Computed values

Formula; Symmetry; System; Functional; Remark; Result; expt.
chalcopyrite AlCuS₂; -; +4.5% uniaxial strain along [100]; MACE-MPA-0 (machine-learned potential); -; "energy relative to the unstrained cell 6.227 meV/atom; uniaxial stress, positive in tension 2.456 GPa"; -
Heusler MnCo₂Ti; -; -; PBE; -; "density of states within about 0.2 eV of the Fermi level 0.487 states/eV per atom; mean Fermi velocity 2.996 10⁵ m/s; spin polarisation near the Fermi level 59.71 %; largest spin moment on one atom 3.114 μB"; -
half-Heusler PtYSb; -; -1% biaxial strain in the (001) plane; LDA; doubtful: the gap is so narrow that the bands may be inverted; hole mass (harmonic mean over directions) 0.086 m_e; -
ZnSr₂N₂; I4/mmm; -; LDA; -; theoretical band gap 0.78 eV; -
YBaAs; I4/mmm; -2% biaxial strain in the (110) plane; PET-OMAD-S (machine-learned potential); -; volume 26.5 Å³ per atom; -
Nb₂Ti₃N₅; R-3m; -; SevenNet-0 (machine-learned potential); -; volume 10.2 Å³ per atom; -
HfNF; P-1; +1% biaxial strain in the (001) plane; PBE; -; "lattice constant a 5.629 Å; lattice constant b 5.669 Å; lattice constant c 5.763 Å; density 8.399 g/cm³; mean distance to the nearest neighbour 2.075 Å; shortest distance from F to its first shell of neighbours 2.103 Å"; -
CrB4; Pnnm; -; MACE-MPA-0 (machine-learned potential); -; volume 7.5 Å³ per atom; CrB4 (Immm): volume 7.45 Å³/atom (diffraction)
Mo₄S₄SeTe₃; P3m1; -0.5% biaxial strain in the (0001) plane; rev-vdW-DF2; -; volume 20.6 Å³ per atom; -
W3GaC; Pm-3m; -; PBEsol; -; volume 14.0 Å³ per atom; -
Bi₄PO₄I; C2/m; +1.5% biaxial strain in the (001) plane, other dimensions held; PBEsol; -; "mean distance to the nearest neighbour 2.432 Å; shortest distance from O to its first shell of neighbours 2.213 Å; longest distance from O to its first shell of neighbours 2.442 Å"; -
Fe2Co3Pt; Cmmm; -; PBEsol; -; formation energy 0.00 eV per atom; -
Zr₂Te₃; R-3; +1.5% uniaxial strain along [0001], other dimensions held; PBE; -; density of states within about 0.2 eV of the Fermi level 0.481 states/eV per atom; -
ordered In₀.₅Ga₀.₅Sb; P3m1; -; PBE; -; volume 33.3 Å³ per atom; -
NbReS2Se2; P-6m2; -; r2SCAN+D3(BJ); -; volume 19.5 Å³ per atom; -
rock-salt ZrN; -; -; SCAN; -; bulk modulus 266 GPa; bulk modulus 248 GPa
Hf₂N₂O; I4/mmm; -; PET-OMat-S+D3(BJ) (machine-learned potential); -; volume 17.2 Å³ per atom; -
TiHfPb₂O₆; Pmm2; -; HSE06; -; theoretical smallest direct gap 3.722 eV; -
Sn4S5Se3; Cm; -1.5% biaxial strain in the (100) plane; PBEsol; doubtful: the gap is so narrow that the bands may be inverted; electron effective mass 0.35 electron masses; -
ordered HgSe₀.₄Te₀.₆; R3m; +3% biaxial strain in the (001) plane; Stillinger-Weber (force field); -; "energy relative to the unstrained cell 12.62 meV/atom; mean in-plane stress, positive in tension 2.105 GPa"; -
Hg₄S₂SeTe; P3m1; -1% biaxial strain in the (11-20) plane; PET-OMat-S (machine-learned potential); -; "energy relative to the unstrained cell 1.201 meV/atom; mean in-plane stress, positive in tension -0.627 GPa"; -
NaCl-type AlAs; -; -; MS2; -; volume 18.0 Å³ per atom; AlAs (F-43m): volume 22.67 Å³/atom (diffraction)
SbInSe₂Te; -; two-dimensional crystal; PBEsol; -; "lattice constant a 4.090 Å; mean distance to the nearest neighbour 2.835 Å; height between the outermost atoms 6.615 Å; shortest distance from Sb to its first shell of neighbours 2.794 Å; longest distance from Sb to its first shell of neighbours 2.979 Å"; -
Ti₂SrCaO₆; Amm2; -1% biaxial strain in the (001) plane; PET-OMat-S (machine-learned potential); -; volume 12.0 Å³ per atom; -